Calculated properties

Q: What does r²SCAN give for Zr2CrWTa4C8 [P-1] (+3% biaxial strain in the (001) plane)?
A: The net spin moment is 0.14 μB per atom.

Q: What does r2SCAN+SOC give for NaCrSe2 [P-3m1] (P = 1.5 GPa)?
A: The net spin moment is 0.75 μB per atom.
In the lab, NaCrSe2 (R-3m) at ambient pressure shows a saturation moment per atom of 0.75 μB (single crystal, in a saturating field, 2 K, SQUID magnetometry).

Task: estimate the r²SCAN result for KMn2Cl7 [Cmmm] (remark: not the ground state).
Answer: net spin moment 0.80 μB per atom

Task: estimate the HSE06 result for K2ReF6 [P-3m1].
Answer: net spin moment 0.33 μB per atom

Q: What does GGA-PBEsol give for Pu4BiSb3 [Pm-3m]?
A: The net spin moment is 2.52 μB per atom.

Task: estimate the MS-PBEl result for Sc6IrCo5 [Cmmm].
Answer: net spin moment 0.14 μB per atom

Q: What does HSE06 give for Sn2MnTe4 [C2/m] (UUD spin structure)?
A: The net spin moment is 0.18 μB per atom.

Q: What does LDA (VWN) give for CrPt4CoP [P4/mmm]?
A: The net spin moment is 0.30 μB per atom.

Q: What does PBEsol+SOC give for In2Fe2STe3 [P3m1]?
A: The net spin moment is 0.60 μB per atom.

Task: estimate the GAM result for SrNiMnGe2 [I-4m2] (-1.5% biaxial strain in the (110) plane, other dimensions held).
Answer: net spin moment 0.70 μB per atom

Task: estimate the HSE06 result for alpha-NiMoO4 (+2.4% (100) biaxial strain).
Answer: net spin moment 0.33 μB per atom

Q: What does BEEF-vdW give for TiCo [Pm-3m] (uniaxial ε_[111] = -3.6%, ε_⊥ = 0) (remark: doubtful)?
A: The net spin moment is 0.42 μB per atom.

Task: estimate the PBEsol+SOC result for GdSb2O4Cl [P4/mmm].
Answer: net spin moment 0.87 μB per atom

Q: What does GAM give for La2NiO4 [I4/mmm]?
A: The net spin moment is 0.00 μB per atom.

Q: What does GGA-PBEsol give for Sr2MnReO6 [Fm-3m] (P = 4 GPa) (remark: doubtful)?
A: The net spin moment is 0.12 μB per atom.
In the lab, Sr2MnReO6 (double perovskite, P21/c) at ambient pressure shows a saturation moment per atom of 0.28 μB (4.2 K, at 5 T).

Task: estimate the LDA result for Mn2MoN [R3m].
Answer: net spin moment 0.21 μB per atom

Q: What does HSE06 give for LaCuSb2O7Cl [P4/mmm] (P = 12 GPa)?
A: The net spin moment is 0.08 μB per atom.

Q: What does HSE06 give for Ta2CrSi2C5 [P3m1] (remark: doubtful)?
A: The net spin moment is 0.03 μB per atom.

Q: What does r²SCAN give for Cu3Au-type Mn3Ge (+1.6% (111) biaxial strain)?
A: The net spin moment is 2.38 μB per atom.
When unstrained Mn3Ge (D0_22, I4/mmm) is measured, the saturation moment per atom is 0.23 μB (298 K, composition Mn3.4Ge).

Q: What does HSEsol give for PuTe [Pm-3m]?
A: The net spin moment is 3.00 μB per atom.

Q: What does HSE06 give for MoZrTi2O8 [P422]?
A: The net spin moment is 0.17 μB per atom.

Q: What does rVV10 give for C6H18Cr2N12 [R-3] (P = 1 GPa)?
A: The net spin moment is 0.16 μB per atom.

Task: estimate the vdW-DF-cx result for Cr2OSBr2 [Pmmn] (P = 1 GPa).
Answer: net spin moment 1.00 μB per atom

Task: estimate the BEEF-vdW result for MgMn2Hg2Te5 [Cm] (FM spin arrangement).
Answer: net spin moment 1.00 μB per atom

Task: estimate the WC result for Mg2V3O8 [C2/m] ((001) in-plane biaxial strain of +3%, no out-of-plane cell relaxation).
Answer: net spin moment 0.08 μB per atom

Q: What does GGA-PBEsol give for GdSiO [C2/m]?
A: The net spin moment is 0.00 μB per atom.

Task: estimate the optPBE-vdW result for Y3MnAl3Ga2 [P-62m].
Answer: net spin moment 0.29 μB per atom

Q: What does WC give for LaFeO3 [R-3c] (magnetic moments in a 90° spiral)?
A: The net spin moment is 0.00 μB per atom.
In the lab, LaFeO3 (orthorhombic perovskite, Pnma) shows a saturation moment per atom of 0.0088 μB (single crystal, in a saturating field, weak ferromagnetic moment of canted antiferromagnet, bulk).

Q: What does r²SCAN give for 1:2 ordered perovskite Ba3NiNb2O9 (uniaxial ε_[11-20] = -2.25%, ε_⊥ = 0)?
A: The net spin moment is 0.13 μB per atom.
Measurements on unstrained Ba3NiNb2O9 (P-3m1) find a saturation moment per atom of 0.1467 μB (polycrystal, in a saturating field, 1.4 K, high-field DC magnetization).

Task: estimate the MVS result for CoNi7 [Fm-3m] (-1.5% biaxial strain in the (001) plane).
Answer: net spin moment 0.90 μB per atom

Task: estimate the GGA-PBEsol result for ScNi2Cd [Fm-3m] (fixed ScPd2Cd cell).
Answer: net spin moment 0.00 μB per atom

Q: What does LDA give for Mn5Ga [Cmmm] (+1% (001) biaxial strain)?
A: The net spin moment is 0.55 μB per atom.